Computed values

crystal  space group  system  measured  theory  remark  result
Ni2CoCl6  -  free-standing 2D crystal  -  DFT (PBEsol)  -  mean distance to the nearest neighbour 2.362 Å; height between the outermost atoms 2.632 Å; lattice constant a 3.410 Å; lattice constant b 17.94 Å; mean distance from the Co site to its 6 nearest neighbours 2.388 Å
Li2Na3F5  R-3m  under uniaxial strain of +1.5% in the [0001] direction  -  PET-MAD-S 1.6 (machine-learned potential)  -  energy relative to the unstrained cell 0.714 meV/atom; uniaxial stress, positive in tension 1.440 GPa
GaYO3  P6_3/mmc  -  -  SevenNet-l3i5 (machine-learned potential)  -  volume 12.8 Å³/atom
Hf2ZrGeO8  Amm2  -  -  DFT (PBE)  doubtful  hole mass (harmonic mean over directions) 1.879 m_e
ellisite (Tl3AsS3)  -  at 6 GPa  Tl3AsS3 (R3m) at ambient pressure: volume = 26.41 Å³/atom (diffraction)  rSCAN  -  volume 23.3 Å³/atom
K3Cl2Br  P-3m1  +2% equibiaxial strain in (0001)  -  DFT (PBE)  -  volume 29.8 Å³/atom
GaP  P63/mmc  -  GaP (F-43m): volume = 20.24 Å³/atom (diffraction)  rev-vdW-DF2  -  volume 24.7 Å³/atom
SnBi2Sb2Te7  P-3m1  at 1 GPa  -  HSE06@PBE  doubtful: the step to a band edge, which was taken from another method's bands, may not hold here  calculated band gap 0.24 eV
SnFeCu2Se4  Fmm2  -0.8% equibiaxial strain in (100)  -  DFT (PBEsol)  -  density of states within about 0.4 eV of the Fermi level 0.418 states/eV per atom; largest spin moment on one atom 3.038 μB
Mn2SeTe  P-6m2  under uniaxial strain of -1.2% in the [0001] direction  -  DFT (PBEsol)  -  volume 19.4 Å³/atom
Cd6Te5Se  P31m  +0.8% biaxial strain in the (0001) plane  -  HSE06@PBE  -  calculated band gap 1.21 eV
CoFeO4  -  free-standing 2D crystal, biaxially strained in plane by +4%  -  DFT (LDA)  -  work function 7.46 eV
LiCl  P63mc  -2.4% biaxial strain in the (0001) plane  unstrained LiCl (Fm-3m): band gap = 9.4 eV  HSE06@PBE  -  calculated band gap 7.41 eV
MoNb2Ta2C5  R-3m  (0001)-plane biaxial strain: +3%, cell clamped out of plane  -  DFT (r2SCAN)  -  calculated band gap 0.00 eV
NaCsH2O2  Pm  -  -  HSE06@PBE  -  calculated smallest direct gap 4.321 eV
CdSnAs2  R-3m  -  -  DFT (PBE)  doubtful: it includes the strain energy of another functional's geometry  energy relative to the I-42d structure 141.8 meV/atom